{"formula": "Hf2ZrN2", "sg": "R3m", "case": "at 10 GPa", "xc": "HSE12", "calculated band gap Eg [eV]": 0.00}
{"formula": "Mg₃AsCl₃", "sg": "Pm", "xc": "DFT (PBEsol)", "volume [Å³/atom]": 28.4}
{"formula": "SrRhO₃", "sg": "P6₃/mmc", "xc": "DFT (r2SCAN)", "formation energy per atom [eV atom⁻¹]": -1.83}
{"formula": "CuInSe₂", "sg": "R3̄m", "case": "ε_biax = +3% in the (0001) plane", "xc": "MACE-MPA-0 (machine-learned potential)", "total energy per atom referenced to zero strain [meV atom⁻¹]": 12.69, "average in-plane stress (σxx + σyy)/2 (tensile > 0) [GPa]": 3.152}
{"formula": "VCoGe₂", "sg": "P4/nmm", "xc": "DFT (PBEsol)", "electronic density of states near the Fermi level (within about 0.2 eV) [states/eV per atom]": 0.748, "Hill-averaged shear modulus GH [GPa]": 91.16, "E_VRH [GPa]": 230.1, "C11 [GPa]": 265.6, "C12 [GPa]": 134.5, "C13 [GPa]": 100.3}
{"formula": "Ag₅Ni₃", "sg": "P2/m", "xc": "DFT (r2SCAN)", "formation energy per atom [eV atom⁻¹]": 0.22}
{"formula": "In₂Ga₄AsPSb₄", "sg": "Cm", "xc": "PET-OMAD-S (machine-learned potential)", "formation energy per atom [eV atom⁻¹]": -0.09}
{"formula": "D022 NbPd₃", "xc": "DFT (r2SCAN)", "volume [Å³/atom]": 15.3, "experiment": "volume 15.01 Å³/atom (diffraction)"}
{"formula": "PtFePdNi", "sg": "P2/m", "xc": "SevenNet-0 (machine-learned potential)", "remark": "without LO-TO splitting", "highest phonon wavenumber at q = 0 (without LO–TO splitting) [cm⁻¹]": 215}
{"formula": "Sc₂Bi₂Sb₂Se₉", "sg": "Cm", "xc": "r2SCAN+rVV10", "remark": "doubtful: it includes the strain energy of another functional's geometry", "formation energy per atom [eV atom⁻¹]": -0.88}
{"formula": "normal spinel Mg₂SnO₄", "xc": "hybrid DFT (HSE06)", "remark": "doubtful: it includes the strain energy of another functional's geometry", "formation energy per atom [eV atom⁻¹]": -2.35}
{"formula": "MgLaAu₂Zn₂", "sg": "C2/m", "xc": "DFT (LDA)", "electronic density of states near the Fermi level (within about 0.2 eV) [states/eV per atom]": 0.586}
{"formula": "LiYTi₂O₆", "sg": "R3", "xc": "HSE06+BSE", "electron–hole binding energy of the lowest direct excitonic state [eV]": 0.679, "excitation energy of the lowest-lying bright excitonic state [eV]": 4.285, "real part of the complex refractive index at 589 nm with excitonic effects": 2.412}
{"formula": "C14H12O8S4", "sg": "P-1", "case": "at 1.5 GPa", "xc": "rVV10", "volume [Å³/atom]": 10.1, "experiment": "C14H12O8S4 (P-1) at ambient pressure: volume 11.43 Å³/atom (100 K, diffraction)"}
{"formula": "LuIrAl", "sg": "P6̄2m", "xc": "hybrid DFT (HSE06)", "remark": "doubtful: it includes the strain energy of another functional's geometry", "formation energy per atom [eV atom⁻¹]": -1.03}
{"formula": "Ba₂TlNbO₆", "sg": "Fm3̄m", "xc": "MACE-MPA-0 (machine-learned potential)", "lowest zone-centre optic mode frequency (negative when imaginary) [cm⁻¹]": -108.1}